γ-CuTi; EAM (force field); volume: 15 Å³/atom; vs lab value: volume = 14.22 Å³/atom (diffraction)
HgCdCe$_2$O$_6$ (R32); CHGNet 0.3.0+D3(BJ) (machine-learned potential); volume: 15 Å³/atom
Co3ZnF8 (P2/m), -1.5% uniaxial strain along [010]; DFT (PBE); volume: 12 Å³/atom
V$_2$Nb$_3$TaC$_6$ (C2/m), [010] axis strained uniaxially by +0.8%; PET-MAD-S 1.6 (machine-learned potential); volume: 11 Å³/atom